Simulation summary

Crystal, Symmetry, System, expt., Functional, Volume [Å³ per atom]
Pb4SiGe3, P3m1, -, -, PET-OMAD-S (machine-learned potential), 31.2
AgInZr2, #47, -, -, PBEsol, 20.2
Ag2CdSe4Si, #121, -, -, LDA, 24.1
B1 OZn, -, uniaxial [111] strain of -1%, unstrained OZn (P63mc): volume 11.80 Å³/atom (diffraction), r²SCAN, 9.7
Nb5Ta, C2/m, -, -, PBEsol, 17.5
Al2As6GaIn3, #25, -, -, r²SCAN, 25.5
HgMg2Te4Zn, #121, -, -, r²SCAN, 32.8
Ca2AgPtIn4, Amm2, -, -, r²SCAN, 23.3
Ba2O6TaZr, #225, -, -, SevenNet-0 (machine-learned potential), 14.8
As4Ga4InP, #8, -, -, PET-OMAD-S (machine-learned potential), 23.2
Mg2Pt3Si, R-3m, -, -, SG4, 15.8
As6Mg4PV, #8, -, -, PET-OMAD-S (machine-learned potential), 24.5
AlGaI8Li2, #5, -, -, PET-OMat-S (machine-learned potential), 44.9
Ga2In2Se3Te, #8, (100)-plane biaxial strain: +2%, -, r2SCAN+rVV10, 29.1
GeTi, #187, -, -, MS-B86bl, 21.7
Ta3Sn, Pm-3n, -, volume 18.36 Å³/atom (diffraction), PET-OMat-S (machine-learned potential), 18.8
Ag2AlBS4, #82, (001)-plane biaxial strain: +0.75%, -, optB88-vdW, 19.4
N3Na, #166, -, -, LDA, 13.3
Al2BP3, #156, -, -, PBEsol, 17.5
MnO, #36, (001)-plane biaxial strain: -3%, unstrained MnO (Fm-3m): volume 10.97 Å³/atom (diffraction), r2SCAN+rVV10, 12.3
Li2MgZnH6, R3, -, -, optB88-vdW, 9.1
ClCs4I4Tl, #79, uniaxial [100] strain of +0.8%, -, PET-OMAD-S (machine-learned potential), 50.5
CsKMg2Sb2, #99, -, -, PET-OMat-S+D3(BJ) (machine-learned potential), 33.5
HgP2, #33, uniaxial [001] strain of +1.5%, -, PET-OMat-S (machine-learned potential), 24.0